Calculated properties

compound, space group, case, functional, result, measured
YAl2, P63/mmc, -, "r²SCAN, for the best-conducting or the mean polarisation", lowest plasmon energy for the most conductive or the average polarisation 14.48 eV, -
ZnTi(BO₃)₂, "R-3, #148", -, DFT-r2SCAN, magnetization M 0.00 μB per atom, -
Sc₄N₃S, "P6₃/mmc, #194", -, DFT-r2SCAN, calculated density 4.11 g/cm3; E_compound − E_competing phases 21 meV/atom; cohesive energy 6.32 eV per atom; N(E_F) 0.16 per eV per atom, -
Li₃PdHF₂, "R3m, #160", -, DFT-r2SCAN, calculated density 4.27 g/cm3; cohesive energy 3.77 eV per atom; N(E_F) 0.087 per eV per atom, -
ZnGa2GeO6, R3, "temperature: 300, carriers: electrons, doping: 19", r²SCAN's bands with HSE06's correction to the gap (with spin-orbit coupling), theoretical E_g (with SOC) 4.14 eV, -
KCdAs, "P4/nmm, #129", -, DFT-HSE06, theoretical band gap 0.89 eV, -
PrPd₅Cu₂, "I4/mmm, #139", (0 0 1) face, DFT-PBEsol, γ_surf 1.72 J m-2, -
Y2(CO3)3, Cm, -, DFT-HSE06, theoretical band gap 6.61 eV, -
BeCN₂, "Cmc2₁, #36", -, DFT-HSE06, theoretical band gap 1.97 eV, -
IrCuBe₂, "Fm-3m, #225", -, linear response in PBEsol, electron-phonon interaction constant λ 0.30, -
ordered Cs₀.₂Rb₀.₄K₀.₄F, "Immm, #71", -, "r²SCAN, of the electrons alone", birefringence 0.003; optical refractive index 1.444, -
chalcopyrite CuGaSe₂, -, -, DFT-r2SCAN, optical dielectric constant calculated with r2SCAN 9.44, "electronic permittivity 7.3 (298 K, from refractive index squared)"
Ag₅PS₄Cl₂, "Amm2, #38", -, r²SCAN+rVV10, magnetization M 0.00 μB per atom, -
Th₃Pd₃Au, "R-3, #148", -, "PBE, from the Fermi surface", mean plasma frequency 2.21 eV, -
K₇SbS₆, "R3, #146", -, DFT-r2SCAN, theoretical band gap 0.71 eV, -
CaLaIn₂, "I4/mmm, #139", -, DFT-r2SCAN, calculated density 5.74 g/cm3; cohesive energy 3.32 eV per atom; N(E_F) 0.372 per eV per atom, -
hexagonal Ge2Sb2Te5, P-3m1, -, r²SCAN+D4, calculated density 6.31 g/cm3; E_compound − E_competing phases 24 meV/atom, "density 6.35 g/cm³ (trigonal, single crystal, X-ray density)"
Nb3AsSe3, P63/m, -, r²SCAN+rVV10, calculated density 6.52 g/cm3; E_compound − E_competing phases 15 meV/atom; cohesive energy 5.46 eV per atom; N(E_F) 0.52 per eV per atom, -
FeGeSe₂, "Pmn2₁, #31", -, DFT-r2SCAN, calculated density 4.91 g/cm3; E_compound − E_competing phases 52 meV/atom; cohesive energy 3.67 eV per atom, -
PdPt₂S₆, "P3m1, #156", -, r²SCAN+rVV10, magnetization M 0.00 μB per atom, -
RbCdSbTe₃, "Cmc2₁, #36", -, r²SCAN+rVV10, magnetization M 0.00 μB per atom, -
Cu4TeS3, P-43m, -, r²SCAN+rVV10, E_f -0.23 eV per atom, -
BaGaPbH, "P3m1, #156", -, DFT-PBE, calculated density 6.68 g/cm3; E_compound − E_competing phases 29 meV/atom; cohesive energy 2.86 eV per atom; N(E_F) 0.01 per eV per atom, -
CdGaSbS₄, "I-4, #82", -, DD-RSH-CAM with spin-orbit coupling, theoretical band gap 1.62 eV, -
LaTh₄Ni₄, "Immm, #71", temperature: 300, "PET-OMat, anharmonic (SCPH), static frequency at 300 K, on a structure that the potential relaxed and DFT didn't", static-limit frequency of the softest q = 0 optical phonon at room temperature from SCPH with a machine-learned force field 32 cm-1, -
MgAl₂Se₄, "R-3m, #166", -, phonons at Γ and the response to a field (r²SCAN+rVV10), DC dielectric constant specified in the AMSET settings 8.2; effective polar phonon energy 39 meV, -
Cs₄ZnSbCl₃, "Pmn2₁, #31", -, "a calculation of effective masses (r²SCAN on HSE06's structure, without spin-orbit coupling)", average effective mass of the heavier carrier (r2SCAN) 0.30 m_e, -
Sr₂Rh₂Ir₃B₄, "F222, #22", -, DFT-r2SCAN, E_f -0.64 eV per atom, -
AgVO₃, "R3c, #161", -, DFT-r2SCAN, cell volume per atom 11.2 A^3/atom, AgVO3 (C2/c): volume 14.08 Å³/atom (diffraction)
Rb₂PtSe₂, "Immm, #71", temperature: 300, "Boltzmann equation in PET-MAD, on a structure that the potential relaxed and DFT didn't", off-diagonal share of the lattice thermal conductivity at room temperature in an MLIP-based BTE calculation 3 %; 4ph share of the total scattering rate of heat-carrying phonons at room temperature (phonon BTE with an ML potential) 14 %; MLIP-BTE mean free path Λ_50 at 50% thermal conductivity accumulation at room temperature 12.8 nm, -
NaSeCN, "R3m, #160", -, DFT-r2SCAN, calculated density 2.45 g/cm3; E_compound − E_competing phases 255 meV/atom; cohesive energy 4.25 eV per atom, -
Cs₂AsF₅, "I4mm, #107", -, G0W0 with spin-orbit coupling, theoretical band gap 8.29 eV, -